{"formula": "Ba3Ga2O6", "sg": "I4/mmm, No. 139", "xc": "r²SCAN", "mass density [g/cm^3]": 6.33, "energy above the convex hull of competing phases [meV/atom]": 80, "cohesive energy E_c [eV atom⁻¹]": 5.16}
{"formula": "Ge3B7As3N7", "sg": "P3, No. 143", "case": "point defect Ga_Ge", "xc": "the study of a defect in HSE06 (with r²SCAN+rVV10's lattice and size correction)", "defect acceptor ionization energy E_A − E_V calculated with HSE06 [eV]": 0.42, "HSE06 depth of the defect's deepest level from the nearer band edge [eV]": 0.42}
{"formula": "Na2Ca3Al8Te16", "sg": "P222, No. 16", "xc": "r²SCAN", "ΔE_f [eV atom⁻¹]": -0.9}
{"formula": "K2O2", "sg": "P-62m, No. 189", "xc": "HSE06", "calculated E_g (direct) [eV]": 4.09}
{"formula": "FeIr4 (101)", "sg": "I4/m, No. 87", "xc": "r²SCAN", "surface energy [J/m^2]": 2.9}
{"formula": "NaDyO2", "sg": "C2/c, No. 15", "xc": "r²SCAN+rVV10", "remark": "4f moments left out", "net magnetic moment μ [μ_B/atom]": 0.0}
{"formula": "BaSr11Fe8O24", "sg": "Cm, No. 8", "xc": "r²SCAN+U", "ΔE_f [eV atom⁻¹]": -2.5}
{"formula": "Ni5OF8", "sg": "P-1, No. 2", "xc": "r²SCAN+U", "highest magnetic moment on any atom [μB]": 1.75, "magnetization [T]": 0.00, "energy gain of the FM state over the most stable alternative spin configuration [meV per magnetic atom]": -16.2}
{"formula": "Ir2Al9", "sg": "P2_1/c, No. 14", "xc": "r²SCAN", "volume per atom [Å³ per atom]": 16, "experiment": "volume = 16.23 Å³/atom (diffraction)"}
{"formula": "Be4AlC2N", "sg": "P3m1", "xc": "r²SCAN", "compression modulus [GPa]": 203}
{"formula": "Zr2NiPdSn2", "sg": "P-4m2, No. 115", "xc": "r²SCAN", "modulus of rigidity [GPa]": 70, "elastic modulus (E) [GPa]": 178}
{"formula": "Ca3Hf5Zr2N10 (0001)", "sg": "R-3m, No. 166", "xc": "r²SCAN", "vacuum work function [eV]": 3.3}
{"formula": "BaSc8As4Se6", "sg": "Cmcm", "xc": "r²SCAN", "net magnetic moment μ [μ_B/atom]": 0.0}
{"formula": "NaLiCaMo6Se8", "sg": "P1, No. 1", "xc": "r²SCAN", "ΔE_f [eV atom⁻¹]": -0.9}
{"formula": "LiSrCaZnPN4", "sg": "P2_1, No. 4", "xc": "r²SCAN", "compression modulus [GPa]": 82}
{"formula": "NaSr6O6F", "sg": "R-3, No. 148", "xc": "GGA-PBEsol", "volume per atom [Å³ per atom]": 17}